Simulation summary

| compound | space group | case | method | result | measured |
|---|---|---|---|---|---|
| MnNaAs | P4/nmm, No. 129 | temp. 600 K | DFT (r2SCAN) | median v_g (heat carriers, lowest-κ direction) 1.5 km s⁻¹; τ_median of heat carriers along the axis of smallest κ 5.7 ps | - |
| Ni9ZnO10 | P-1, No. 2 | temp. 600 K | r2SCAN+U | lattice thermal conductivity along the a axis 10 W/(m·K); b-axis lattice thermal conductivity 9.9 W/(m·K); c-axis lattice thermal conductivity 8.8 W/(m·K) | - |
| monoclinic Mg2B2O5 | - | - | DFT (r2SCAN) | cell volume per atom 9.5 A^3/atom | volume = 9.51 Å³/atom (diffraction) |
| AuMgO2 | Cmmm, No. 65 | temp. 300 K | DFT (r2SCAN) | cutoff frequency for 50% of the phonon heat transport in 100 nm grains 104 cm-1; cutoff frequency for 90% of the phonon heat transport in 100 nm grains 281 cm-1 | - |